When K2CdPbO4 in P2/m is calculated with SevenNet-l3i5 (machine-learned potential), the cell volume per atom is 16.2 Å^3/atom.
When rhombohedral Rb4ZnSb2 in R-3m is calculated with PET-OMAD-S (machine-learned potential), the cell volume per atom is 45.8 Å^3/atom.
We ran LDA on monoclinic AuS in C2/m (-1.5% biaxial strain in the (100) plane) (remark: doubtful: it relaxed to a cell whose proportions differ from the given one's by over 8%) and found that its cell volume per atom is 19.0 Å^3/atom.
We ran HSE06 on trigonal Ru3Si2 in P-3m1 and found that its calculated energy band gap is 0.00 eV.
We ran HSE06 on tetragonal CoGa2Se4 in I-42m (+1.5% biaxial strain in the (001) plane) and found that its highest Γ-point phonon frequency of the simulation cell is 288.9 cm-1, its largest local magnetic moment (spin contribution) is 2.590 μB, its E_strain is 2.800 meV/atom and its average in-plane stress (tensile positive) is 1.184 GPa.
We ran rSCAN on tetragonal RbCsMgCl4 in I4mm and found that its calculated smallest direct gap is 5.798 eV.
We ran GGA-PBEsol on rhombohedral AgAl4 in R-3m (+2% uniaxial strain along [11-20]) (remark: without LO-TO splitting) and found that its maximum zone-center phonon frequency (no LO-TO splitting) is 334 cm-1.
When orthorhombic EuCa2Zn2 in Cmmm is calculated with MACE-MPA-0 (machine-learned potential), the cell volume per atom is 30.0 Å^3/atom.
We ran PET-OMAD-S+D3(BJ) (machine-learned potential) on rhombohedral Cd2HgZn2Se5 in R3m and found that its GH is 17.67 GPa, its Young's modulus E in the Hill approximation is 48.21 GPa, its C11 is 80.63 GPa, its C12 is 48.18 GPa, its C13 is 42.64 GPa and its C33 is 106.3 GPa.
We ran HSE03+SOC on orthorhombic Hf2RuN3 in Immm and found that its density of electronic states g(E) within roughly 0.2 eV on either side of the Fermi level is 0.200 states/eV per atom.
When trigonal InNH2 in P3m1 is calculated with SevenNet-0+D3(BJ) (machine-learned potential), the cell volume per atom is 13.7 Å^3/atom.
We ran GGA-PBEsol on tetragonal TiSnO4 in I4_1/amd and found that its lowest zone-center optical phonon frequency (negative if imaginary) is -107.8 cm-1.
We ran r²SCAN on trigonal Ge3Si2C in P3m1 (-0.5% biaxial strain in the (10-10) plane) and found that its c lattice constant is 9.067 Å, its theoretical density is 4.386 g cm⁻³, its mean nearest-neighbor separation is 2.157 Å, its shortest Si nearest-neighbour distance is 1.885 Å, its maximum distance from Si to its first-shell neighbors is 2.390 Å and its lattice strain Δd/d0 of the (10-10) planes is 0.288 %.
We ran PBE0 on monoclinic Sr3N2 in C2/m and found that its cell volume per atom is 21.2 Å^3/atom.
We ran r²SCAN on KRhSe2 in R3m (-1.5% biaxial strain in the (0001) plane) and found that its lowest zone-center optical phonon frequency (negative if imaginary) is 102.6 cm-1.
We ran PET-OMAD-S (machine-learned potential) on hexagonal Ti2PtPdGa2 in P-6m2 and found that its C44 is 28.96 GPa, its νH is 0.357, its vL (polycrystal) is 4.716 km/s, its polycrystalline transverse sound velocity is 2.222 km/s and its Debye characteristic temperature from elastic data is 302.9 K.
We ran WC on wurtzite BeO in P63mc (+2% biaxial strain in the (10-10) plane) and found that its calculated energy band gap is 6.99 eV. In the lab, unstrained BeO (wurtzite, P63mc) shows a band gap of 10.6 eV.
We ran r²SCAN on monoclinic CdTa2O6 in C2/m and found that its lowest zone-center optical phonon frequency (negative if imaginary) is 83.78 cm-1, its mean high-frequency relative permittivity is 4.127 and its polarization-averaged long-wavelength refractive index is 2.031.
We ran HSE06 on orthorhombic BaS3 in Aea2 and found that its a-axis lattice constant is 7.084 Å, its b-axis lattice constant is 8.554 Å, its c lattice constant is 7.604 Å, its theoretical density is 3.366 g cm⁻³ and its mean nearest-neighbor separation is 2.327 Å. In experiments on BaS3 (P-421m), the density is 3.94 g/cm³ (single crystal, X-ray density, X-ray diffraction).
We ran HSE06+D3(BJ) on trigonal TiHfS2Se2 in P-3m1 (at 6 GPa) and found that its lowest zone-center optical phonon frequency (negative if imaginary) is 50.78 cm-1.
We ran r²SCAN on rock-salt YN in Fm-3m (-1.5% uniaxial strain along [001]) and found that its E_strain is 3.288 meV/atom and its σ (uniaxial, tension positive) is -4.920 GPa.
We ran PET-OMAD-S (machine-learned potential) on Ta3NbRu4 in Imm2 and found that its GH is 62.98 GPa, its Young's modulus E in the Hill approximation is 174.4 GPa, its highest Γ-point phonon frequency of the simulation cell is 229.4 cm-1, its ΔE_mix vs. Cmmm TaRu and Cmmm NbRu is -0.393 meV/atom, its νH is 0.384 and its vL (polycrystal) is 4.900 km/s.
When monoclinic AuNO2F6 in P2/m (at 2 GPa) is calculated with r2SCAN+D3(BJ), the lowest zone-center optical phonon frequency (negative if imaginary) is 57.68 cm-1.
When trigonal Ti3VC2Ge2 in P3m1 is calculated with r2SCAN+rVV10, the enthalpy of formation is -0.85 eV atom⁻¹.